Relaxed structures from a DFT study of Re on Ta's site in LiTaO3 (R3c)

They can include metastable forms and reference structures, such as a clean host or a free molecule. Learned potentials proposed many of the starting structures, and made any amorphous part.

A periodic cell (Li16O48ReTa15, charge +1, net moment 1 μB), relaxed in DD-RSH-CAM with forces of up to 0.29 eV/Å left:
80
Lattice="5.1374 -8.8982 0 -5.1374 -8.8982 0 -5.1374 -2.9661 -9.201" pbc="T T T"
Li -7.69 -16.282 -9.182
Li -2.575 -16.32 -9.17
Li -5.118 -11.885 -9.179
Ta -5.132 -14.838 -8.484
Ta -7.707 -10.387 -8.48
Ta -2.561 -10.364 -8.493
Ta -5.145 -5.942 -8.482
O -4.193 -19.53 -7.472
O -4.12 -16.12 -7.511
O -6.758 -15.077 -7.523
O -1.631 -15.065 -7.519
O -4.532 -13.31 -7.512
O -6.702 -11.673 -7.501
O -1.469 -11.645 -7.451
O -4.161 -10.634 -7.509
O -7.098 -8.86 -7.511
O -1.948 -8.866 -7.503
O -4.118 -7.218 -7.51
O -4.573 -4.405 -7.471
Li -5.122 -17.777 -6.882
Li -7.699 -13.38 -6.944
Li -2.578 -13.368 -6.893
Li -5.135 -8.904 -6.871
Ta -2.557 -16.322 -6.182
Ta -5.141 -11.865 -6.183
Re 0.001 -11.856 -6.216
Ta -2.57 -7.422 -6.184
O -3.651 -3.177 -5.283
O -3.589 -17.598 -5.212
O -3.153 -14.777 -5.219
O -6.188 -13.142 -5.212
O -0.996 -13.086 -5.233
O -3.527 -12.111 -5.202
O -0.607 -10.393 -5.229
O -5.739 -10.334 -5.224
O -3.579 -8.701 -5.214
O -0.945 -7.657 -5.21
O -6.076 -7.646 -5.212
O -3.168 -5.865 -5.23
Li -5.111 -14.834 -4.643
Li -2.583 -10.396 -4.562
Li -5.128 -5.931 -4.599
Li -2.542 -19.224 -4.548
Ta -2.584 -13.349 -3.872
Ta -5.129 -8.898 -3.876
Ta 0.001 -8.894 -3.88
Ta -2.533 -4.519 -3.845
O -1.977 -2.929 -2.956
O -1.62 -18.037 -2.918
O -1.545 -14.634 -2.926
O -4.195 -13.592 -2.898
O 0.945 -13.58 -2.938
O -1.966 -11.827 -2.906
O -4.119 -10.189 -2.911
O 1.021 -10.192 -2.928
O -1.623 -9.142 -2.923
O -4.519 -7.373 -2.914
O 0.61 -7.387 -2.896
O -1.563 -5.764 -2.878
Li -2.545 -16.331 -2.32
Li -5.136 -11.853 -2.31
Li -0.001 -11.868 -2.304
Li -2.584 -7.459 -2.275
Ta 0.003 -14.832 -1.583
Ta -2.558 -10.388 -1.577
Ta 2.569 -10.394 -1.583
Ta 0.018 -5.95 -1.552
O -1.002 -16.129 -0.608
O -0.606 -13.307 -0.624
O -3.581 -11.656 -0.589
O 1.56 -11.68 -0.621
O -0.938 -10.612 -0.612
O -3.172 -8.85 -0.618
O 1.99 -8.871 -0.591
O -1 -7.228 -0.584
O -3.518 -6.168 -0.6
O 1.643 -6.168 -0.582
O -0.604 -4.422 -0.603
O -0.94 -1.727 -0.621
Li -5.118 -8.909 -0.062

A periodic cell (Li16O48ReTa15, net moment 2 μB), relaxed in DD-RSH-CAM with forces of up to 0.22 eV/Å left:
80
Lattice="5.1374 -8.8982 0 -5.1374 -8.8982 0 -5.1374 -2.9661 -9.201" pbc="T T T"
Li -5.126 -11.868 -9.191
Li -7.697 -7.418 -9.184
Li -2.563 -7.41 -9.187
Ta -5.136 -14.835 -8.48
Ta -7.703 -10.386 -8.487
Ta -2.562 -10.373 -8.482
Ta -5.135 -5.942 -8.485
O -4.193 -19.548 -7.482
O -4.128 -16.121 -7.507
O -6.76 -15.062 -7.518
O -1.626 -15.066 -7.521
O -4.524 -13.305 -7.514
O -6.692 -11.669 -7.511
O -1.515 -11.645 -7.478
O -4.178 -10.617 -7.513
O -7.102 -8.862 -7.513
O -1.948 -8.851 -7.519
O -4.121 -7.234 -7.513
O -4.531 -4.434 -7.496
Li -2.549 -13.349 -6.899
Li -5.139 -8.902 -6.881
Li 0 -8.914 -6.866
Li -2.573 -4.456 -6.895
Ta -2.564 -16.317 -6.182
Ta -5.135 -11.864 -6.182
Re 0.018 -11.879 -6.233
Ta -2.57 -7.42 -6.183
O -3.575 -17.592 -5.207
O -3.157 -14.771 -5.224
O -6.163 -13.145 -5.218
O -0.997 -13.093 -5.215
O -3.516 -12.092 -5.207
O -5.745 -10.334 -5.223
O -0.595 -10.35 -5.166
O -3.578 -8.706 -5.213
O -6.077 -7.642 -5.214
O -0.949 -7.646 -5.212
O -3.175 -5.883 -5.223
O -3.562 -3.173 -5.217
Li -2.556 -10.388 -4.585
Li 2.56 -10.364 -4.582
Li -5.13 -5.917 -4.615
Li 0.013 -5.937 -4.587
Ta -2.564 -13.338 -3.885
Ta -5.136 -8.899 -3.88
Ta -0.021 -8.939 -3.902
Ta -2.574 -4.45 -3.885
O -1.62 -18.025 -2.913
O -1.551 -14.633 -2.92
O -4.188 -13.58 -2.914
O 0.939 -13.575 -2.924
O -1.963 -11.822 -2.902
O -4.126 -10.188 -2.911
O 1.022 -10.178 -2.891
O -1.635 -9.126 -2.902
O -4.523 -7.37 -2.916
O 0.598 -7.376 -2.915
O -1.567 -5.728 -2.909
O -1.959 -2.92 -2.927
Li 0 -11.861 -2.295
Li -2.57 -7.417 -2.291
Li 2.558 -7.423 -2.311
Li 0.004 -2.97 -2.298
Ta -0.001 -14.832 -1.584
Ta -2.564 -10.381 -1.579
Ta 2.572 -10.389 -1.58
Ta 0.01 -5.948 -1.595
O -1.001 -16.124 -0.607
O -0.606 -13.304 -0.621
O -3.577 -11.668 -0.604
O 1.561 -11.675 -0.61
O -0.943 -10.608 -0.608
O -3.185 -8.853 -0.611
O 1.981 -8.86 -0.597
O -1.017 -7.224 -0.602
O -3.521 -6.164 -0.601
O 1.63 -6.171 -0.605
O -0.602 -4.418 -0.618
O -0.939 -1.72 -0.614
Li -5.13 -8.91 -0.005

A periodic cell (Li16O48ReTa15, charge -1, net moment 3 μB), relaxed in DD-RSH-CAM with forces of up to 0.10 eV/Å left:
80
Lattice="5.1374 -8.8982 0 -5.1374 -8.8982 0 -5.1374 -2.9661 -9.201" pbc="T T T"
Li 0.005 -11.862 -9.18
Li -5.137 -11.849 -9.197
Li -7.683 -7.419 -9.191
Li -2.574 -7.427 -9.193
Ta -5.137 -14.832 -8.476
Ta -7.699 -10.38 -8.488
Ta -2.575 -10.38 -8.484
Ta -5.135 -5.94 -8.487
O -4.165 -19.503 -7.508
O -4.132 -16.125 -7.508
O -6.762 -15.052 -7.513
O -1.629 -15.065 -7.519
O -4.515 -13.307 -7.515
O -6.686 -11.673 -7.515
O -1.578 -11.654 -7.504
O -4.201 -10.606 -7.516
O -7.084 -8.849 -7.517
O -1.952 -8.849 -7.522
O -4.123 -7.236 -7.513
O -4.528 -4.438 -7.506
Li -2.535 -13.345 -6.874
Li -5.138 -8.9 -6.891
Li -0.005 -8.926 -6.871
Li -2.589 -4.43 -6.864
Re 0.002 -11.865 -6.264
Ta -2.566 -16.318 -6.182
Ta -5.133 -11.868 -6.179
Ta -2.568 -7.418 -6.18
O -3.567 -17.603 -5.209
O -3.185 -14.794 -5.219
O -6.137 -13.159 -5.216
O -1.032 -13.16 -5.17
O -3.52 -12.082 -5.205
O -5.749 -10.335 -5.218
O -0.603 -10.321 -5.171
O -3.576 -8.711 -5.211
O -6.077 -7.64 -5.211
O -0.945 -7.637 -5.214
O -3.179 -5.9 -5.215
O -3.494 -3.211 -5.172
Li 0.01 -14.804 -4.605
Li -2.546 -10.398 -4.597
Li 2.55 -10.39 -4.6
Li 0.004 -5.933 -4.56
Ta -2.515 -13.348 -3.914
Ta -5.138 -8.9 -3.879
Ta -0.024 -8.946 -3.913
Ta -2.597 -4.405 -3.911
O -1.622 -18.02 -2.912
O -1.556 -14.651 -2.894
O -4.18 -13.582 -2.921
O 0.945 -13.584 -2.899
O -1.964 -11.818 -2.897
O -4.132 -10.189 -2.907
O 1.021 -10.185 -2.893
O -1.635 -9.123 -2.897
O -4.518 -7.377 -2.913
O 0.606 -7.38 -2.923
O -1.556 -5.728 -2.921
O -1.94 -2.916 -2.9
Li 0 -11.868 -2.309
Li -2.551 -7.395 -2.295
Li 2.542 -7.416 -2.298
Li 0.015 -2.989 -2.299
Ta -0.001 -14.835 -1.579
Ta -2.564 -10.381 -1.582
Ta 2.573 -10.389 -1.58
Ta 0.003 -5.933 -1.633
O -1.003 -16.126 -0.606
O -0.608 -13.304 -0.612
O -3.576 -11.67 -0.604
O 1.562 -11.673 -0.605
O -0.943 -10.607 -0.605
O -3.183 -8.857 -0.611
O 1.964 -8.858 -0.611
O -1.015 -7.219 -0.62
O -3.514 -6.158 -0.605
O 1.622 -6.169 -0.617
O -0.603 -4.407 -0.621
O -0.941 -1.707 -0.606

A periodic cell (Li16O48ReTa15, charge -2, net moment 2 μB), relaxed in DD-RSH-CAM with forces of up to 0.12 eV/Å left:
80
Lattice="5.1374 -8.8982 0 -5.1374 -8.8982 0 -5.1374 -2.9661 -9.201" pbc="T T T"
Li -7.667 -7.416 -9.188
Li 0.022 -11.861 -9.129
Ta -5.139 -14.832 -8.47
Ta -7.697 -10.381 -8.501
Ta -2.577 -10.376 -8.484
Ta -5.117 -5.947 -8.499
O -4.148 -19.495 -7.559
O -4.139 -16.132 -7.509
O -1.643 -15.067 -7.515
O -6.765 -15.048 -7.513
O -4.51 -13.308 -7.513
O -6.679 -11.675 -7.514
O -1.584 -11.65 -7.516
O -4.206 -10.604 -7.515
O -1.943 -8.85 -7.516
O -7.074 -8.839 -7.51
O -4.109 -7.262 -7.521
O -4.549 -4.492 -7.496
Li -2.493 -13.341 -6.868
Li 0.005 -8.973 -6.856
Li -5.139 -8.901 -6.909
Li -2.618 -4.408 -6.863
Re 0.01 -11.857 -6.28
Ta -2.556 -16.315 -6.197
Ta -5.135 -11.871 -6.18
Ta -2.569 -7.416 -6.18
O -3.563 -17.601 -5.209
O -3.2 -14.796 -5.217
O -6.132 -13.164 -5.212
O -3.527 -12.08 -5.204
O -5.751 -10.332 -5.219
O -3.574 -8.714 -5.208
O -6.07 -7.633 -5.207
O -0.947 -7.616 -5.209
O -3.187 -5.902 -5.217
O -3.467 -3.218 -5.177
O -1.054 -13.146 -5.108
O -0.618 -10.28 -5.145
Li 0.005 -14.785 -4.614
Li -2.535 -10.406 -4.586
Li 2.531 -10.388 -4.621
Li 0.006 -5.929 -4.537
Ta -2.504 -13.369 -3.93
Ta -0.029 -8.956 -3.935
Ta -5.14 -8.898 -3.878
Ta -2.601 -4.399 -3.916
O -1.621 -18.015 -2.909
O -1.559 -14.668 -2.878
O -4.209 -13.571 -2.914
O 0.937 -13.581 -2.903
O -1.981 -11.819 -2.878
O -4.14 -10.188 -2.906
O 1.029 -10.189 -2.895
O -1.644 -9.118 -2.885
O -4.514 -7.377 -2.911
O 0.609 -7.365 -2.917
O -1.565 -5.736 -2.929
O -1.938 -2.916 -2.896
Li -0.01 -11.864 -2.329
Li -2.534 -7.394 -2.286
Li 2.524 -7.413 -2.288
Li 0.016 -2.998 -2.295
Ta 0.01 -5.929 -1.653
Ta 0.001 -14.838 -1.579
Ta -2.553 -10.381 -1.595
Ta 2.571 -10.387 -1.581
O -0.994 -16.126 -0.6
O -0.606 -13.304 -0.612
O -3.578 -11.675 -0.603
O 1.56 -11.673 -0.603
O -0.934 -10.612 -0.603
O -3.184 -8.861 -0.614
O 1.961 -8.852 -0.614
O -1.009 -7.227 -0.634
O 1.634 -6.167 -0.618
O -3.5 -6.147 -0.62
O -0.624 -4.418 -0.622
O -0.944 -1.706 -0.607
Li -0.011 -8.87 -0.01
Li 2.559 -4.467 -0.003

A periodic cell (Li16O48ReTa15, charge -4), relaxed in DD-RSH-CAM with forces of up to 0.18 eV/Å left:
80
Lattice="5.1374 -8.8982 0 -5.1374 -8.8982 0 -5.1374 -2.9661 -9.201" pbc="T T T"
Li -7.645 -7.416 -9.199
Li 0.004 -11.872 -9.014
Ta -5.141 -14.824 -8.466
Ta -7.709 -10.38 -8.523
Ta -2.594 -10.389 -8.5
Ta -5.112 -5.936 -8.531
O -4.084 -19.546 -7.519
O -4.15 -16.135 -7.508
O -1.658 -15.065 -7.509
O -6.76 -15.039 -7.515
O -4.497 -13.312 -7.512
O -6.683 -11.695 -7.497
O -1.611 -11.571 -7.516
O -4.234 -10.591 -7.503
O -7.071 -8.837 -7.504
O -1.937 -8.836 -7.515
O -4.114 -7.279 -7.511
O -4.647 -4.491 -7.498
Li -5.145 -8.895 -6.959
Li -2.384 -13.28 -6.851
Li -0.007 -9.082 -6.844
Li -2.751 -4.325 -6.819
Re -0.002 -11.868 -6.294
Ta -2.546 -16.307 -6.218
Ta -5.147 -11.861 -6.197
Ta -2.583 -7.423 -6.202
O -3.553 -17.596 -5.211
O -3.213 -14.816 -5.199
O -6.098 -13.175 -5.19
O -3.533 -12.073 -5.203
O -5.766 -10.34 -5.207
O -3.56 -8.725 -5.202
O -6.064 -7.624 -5.206
O -0.951 -7.612 -5.211
O -3.183 -5.901 -5.233
O -1.083 -13.137 -5.107
O -0.533 -10.308 -5.108
O -3.455 -3.252 -5.107
Li 2.462 -10.404 -4.671
Li 0.032 -14.714 -4.649
Li -2.478 -10.452 -4.637
Li 0.004 -5.928 -4.494
Ta -2.511 -13.385 -3.954
Ta -0.04 -8.927 -3.963
Ta -5.143 -8.893 -3.875
Ta -2.568 -4.377 -3.935
O -1.614 -18 -2.905
O -1.57 -14.682 -2.856
O -4.244 -13.55 -2.918
O 0.942 -13.597 -2.903
O -1.984 -11.819 -2.887
O -4.152 -10.189 -2.899
O 1.04 -10.188 -2.888
O -1.645 -9.109 -2.877
O -4.5 -7.389 -2.91
O 0.653 -7.359 -2.897
O -1.554 -5.801 -2.925
O -1.903 -2.927 -2.854
Li 0.001 -11.867 -2.432
Li -2.509 -7.384 -2.281
Li 2.504 -7.388 -2.268
Li 0.013 -3.018 -2.282
Ta 0.006 -5.928 -1.671
Ta -0.008 -14.831 -1.59
Ta -2.545 -10.378 -1.617
Ta 2.557 -10.39 -1.598
O -0.972 -16.127 -0.601
O -0.606 -13.308 -0.608
O -3.567 -11.671 -0.6
O 1.565 -11.674 -0.598
O -0.934 -10.61 -0.601
O -3.183 -8.87 -0.607
O 1.947 -8.847 -0.621
O -0.975 -7.25 -0.624
O -3.492 -6.14 -0.626
O 1.641 -6.121 -0.635
O -0.652 -4.431 -0.622
O -0.955 -1.693 -0.61
Li -0.024 -8.854 -0.034
Li 2.546 -4.489 -0.011

A periodic cell (Li16O48ReTa15, charge -4), relaxed in DD-RSH-CAM with forces of up to 0.17 eV/Å left:
80
Lattice="5.1374 -8.8982 0 -5.1374 -8.8982 0 -5.1374 -2.9661 -9.201" pbc="T T T"
Li -2.576 -7.455 -9.194
Li -0.007 -11.871 -9.052
Ta -5.126 -14.852 -8.521
Ta -7.707 -10.399 -8.52
Ta -2.567 -10.409 -8.522
Ta -5.103 -5.94 -8.525
O -4.178 -19.497 -7.528
O -4.126 -16.136 -7.513
O -6.777 -15.059 -7.51
O -1.632 -15.06 -7.519
O -4.557 -13.323 -7.476
O -6.704 -11.684 -7.5
O -1.624 -11.661 -7.521
O -4.233 -10.595 -7.512
O -7.1 -8.87 -7.48
O -1.965 -8.871 -7.47
O -4.125 -7.272 -7.51
O -4.554 -4.468 -7.528
Li -2.445 -13.33 -6.866
Li -5.141 -8.906 -6.94
Li -0.023 -9.017 -6.837
Li -2.689 -4.36 -6.819
Re 0.007 -11.871 -6.285
Ta -2.551 -16.306 -6.223
Ta -5.11 -11.872 -6.223
Ta -2.546 -7.4 -6.226
O -3.566 -17.59 -5.187
O -3.2 -14.799 -5.203
O -1.031 -13.17 -5.157
O -6.099 -13.147 -5.152
O -3.499 -12.071 -5.216
O -5.758 -10.341 -5.198
O -3.567 -8.688 -5.174
O -6.07 -7.632 -5.21
O -0.932 -7.601 -5.206
O -3.197 -5.891 -5.212
O -3.421 -3.206 -5.155
O -0.594 -10.294 -5.123
Li 2.498 -10.379 -4.655
Li -2.508 -10.425 -4.639
Li -5.095 -5.862 -4.634
Li 0.008 -5.917 -4.518
Ta -2.574 -4.402 -3.958
Ta -2.518 -13.375 -3.946
Ta -5.126 -8.918 -3.923
Ta -0.024 -8.928 -3.949
O -1.627 -18.016 -2.903
O -1.567 -14.662 -2.884
O -4.211 -13.561 -2.917
O 0.926 -13.581 -2.903
O -1.984 -11.834 -2.883
O -4.129 -10.198 -2.91
O 1.025 -10.188 -2.894
O -1.631 -9.096 -2.882
O -4.543 -7.397 -2.871
O 0.628 -7.371 -2.883
O -1.55 -5.77 -2.921
O -1.95 -2.95 -2.829
Li 0.004 -11.865 -2.404
Li -2.53 -7.382 -2.297
Li 2.519 -7.401 -2.283
Li 0.007 -3.008 -2.303
Ta 0.006 -5.926 -1.656
Ta 0.023 -14.837 -1.621
Ta -2.548 -10.375 -1.62
Ta 2.593 -10.373 -1.626
O -1.003 -16.102 -0.57
O -0.619 -13.313 -0.595
O -3.57 -11.674 -0.589
O 1.561 -11.644 -0.565
O -0.938 -10.604 -0.607
O -3.188 -8.863 -0.591
O 1.936 -8.846 -0.609
O -0.997 -7.222 -0.595
O -3.487 -6.143 -0.62
O 1.631 -6.136 -0.622
O -0.633 -4.422 -0.616
O -0.937 -1.702 -0.614
Li -0.018 -8.865 -0.022
Li -2.519 -4.434 -0.001

A periodic cell (Li16O48ReTa15, charge -4), relaxed in r2SCAN with forces of up to 0.19 eV/Å left:
80
Lattice="5.1374 -8.8982 0 -5.1374 -8.8982 0 -5.1374 -2.9661 -9.201" pbc="T T T"
Li -7.66 -7.413 -9.177
Li -2.584 -7.445 -9.187
Li 0.004 -11.871 -9.011
Ta -5.14 -14.827 -8.485
Ta -7.703 -10.377 -8.525
Ta -2.59 -10.384 -8.503
Ta -5.116 -5.939 -8.534
O -4.112 -19.513 -7.496
O -4.161 -16.167 -7.514
O -6.786 -15.01 -7.521
O -1.677 -15.026 -7.517
O -4.467 -13.31 -7.514
O -6.704 -11.726 -7.507
O -1.609 -11.61 -7.499
O -4.244 -10.576 -7.503
O -7.045 -8.833 -7.511
O -1.896 -8.834 -7.52
O -4.124 -7.308 -7.521
O -4.595 -4.477 -7.482
Li -5.144 -8.899 -6.929
Li -2.42 -13.284 -6.832
Li 0 -9.047 -6.827
Li -2.721 -4.353 -6.806
Re -0.001 -11.866 -6.286
Ta -2.547 -16.303 -6.224
Ta -5.147 -11.86 -6.208
Ta -2.581 -7.422 -6.211
O -3.543 -17.617 -5.209
O -3.252 -14.81 -5.205
O -6.098 -13.209 -5.203
O -3.523 -12.05 -5.193
O -5.805 -10.332 -5.21
O -3.549 -8.757 -5.207
O -6.042 -7.596 -5.212
O -0.924 -7.585 -5.223
O -3.216 -5.903 -5.229
O -1.065 -13.167 -5.143
O -0.575 -10.317 -5.133
O -3.448 -3.228 -5.144
Li 0.032 -14.728 -4.623
Li -2.493 -10.447 -4.612
Li 2.471 -10.398 -4.645
Li -0.001 -5.929 -4.489
Ta -2.518 -13.378 -3.955
Ta -0.039 -8.918 -3.959
Ta -5.142 -8.896 -3.892
Ta -2.565 -4.386 -3.939
O -1.633 -17.973 -2.905
O -1.577 -14.713 -2.871
O 0.922 -13.567 -2.912
O -4.258 -13.529 -2.927
O -1.953 -11.819 -2.894
O -4.162 -10.219 -2.904
O 1.026 -10.213 -2.897
O -1.67 -9.079 -2.893
O -4.468 -7.386 -2.913
O 0.675 -7.37 -2.897
O -1.568 -5.826 -2.935
O -1.875 -2.923 -2.867
Li 0 -11.864 -2.404
Li -2.522 -7.386 -2.26
Li 0.017 -3.006 -2.265
Li 2.515 -7.399 -2.248
Ta 0.007 -5.925 -1.663
Ta -0.007 -14.834 -1.602
Ta -2.547 -10.373 -1.624
Ta 2.561 -10.392 -1.609
O -0.957 -16.162 -0.605
O -0.641 -13.305 -0.611
O -3.552 -11.693 -0.596
O 1.576 -11.705 -0.603
O -0.912 -10.582 -0.611
O -3.222 -8.862 -0.607
O 1.93 -8.85 -0.611
O -0.966 -7.275 -0.622
O -3.475 -6.115 -0.634
O 1.664 -6.103 -0.642
O -0.676 -4.428 -0.616
O -0.925 -1.671 -0.615
Li -0.012 -8.866 -0.006
